hexagonal YbCu5 (P6/mmm): calculated and measured properties

### Volume
| source | value | notes |
|---|---|---|
| DFT (r2SCAN) | 14.47 Å³/atom | calculated |
| expt. | 14.85 Å³/atom | diffraction |
| expt. | 14.83 Å³/atom | diffraction |